Simulation summary

AgCuAl₂, film, in (110) orientation,, about 8 Å thick, with Pd for the outermost Ag
functional: DFT (PBEsol)
work function φ: 4.59 eV

ordered Cd₀.₅Hg₀.₅S₀.₅Se₀.₅ (R3m), (112̄0) face, 6.4 Å film
functional: DFT (PBEsol)
γ_surf: 0.33 J m⁻²

CoRh (P4/mmm), (110) surface, 3.8 Å film
functional: DFT (PBE)
remark: doubtful
work function φ: 4.86 eV

SnGeSi (P3m1), substitutional bismuth on the germanium site (next to 3 Ge and 1 Sn), 1 in 8
functional: r²SCAN+D3(BJ)
remark: doubtful: it includes the strain energy of another functional's geometry
substitution energy: 0.85 eV

MgHgGeSe₄ (C2)
functional: optB88-vdW
calculated bandgap energy: 0.68 eV

ordered Si₀.₅Ge₀.₂₅Sn₀.₂₅ (R3m), (112̄0) face, 6.1 Å film, hydrogen-capped
functional: r2SCAN meta-GGA
remark: doubtful: it includes the strain energy of another functional's geometry
surface formation energy with respect to the bulk and H₂ molecules: 0.207 J m⁻²

Ga₂Se₂S (P1), neutral sulfur antisite on the selenium site (site 3 of 4), 30-atom cell
functional: DFT (PBE)
average outward breathing displacement of the defect's nearest neighbours: -0.037 Å
maximum atomic displacement in the host lattice: 0.057 Å

Sc4InN5 (Immm), neutral N interstitial, 30-atom cell
functional: DFT (PBE)
total magnetic moment per cell: 1 μB
maximum spin magnetic moment on a single atom: 0.218 μB

YNbO4 (P21), (100) surface, 10.2 Å film
functional: HSE03
VBM depth below vacuum: 7.70 eV

ordered Cd₀.₅Zn₀.₅S (P6₃mc), neutral interstitial sulfur, 32-atom cell, from the pure elements
functional: DFT (PBE)
E_form: 1.61 eV

Ga₂InAsSb₂ (I4̄m2), (100) face, 5.5 Å film
functional: PBE+D3
average DOS within approximately ±0.2 eV of the Fermi level: 0.360 states/eV per atom

ordered InSe₀.₅S₀.₅ (R3m), 2D slab, 1 layer
functional: DFT-LDA
calculated bandgap energy: 1.60 eV

GaAlAsBi (R3m)
functional: PET-OMat-S (machine-learned potential)
lowest zone-center optical phonon frequency (negative if imaginary): 42.50 cm^-1

SnWO5 (Pm), Ta substituting for W (site 1 of 2), 1 in 4
functional: DFT (PBEsol)
total magnetic moment per cell: 0.987 μB
maximum spin magnetic moment on a single atom: 0.149 μB

FeSi-type PdAl, (001) face, 9.8 Å film
functional: DFT (PBEsol)
work function φ: 4.43 eV

moncheite (platinum ditelluride)
functional: DFT (PBE)
formation energy per atom: -0.34 eV per atom
experiment: formation enthalpy = -81 kJ/mol (powder, 298.15 K, calorimetry)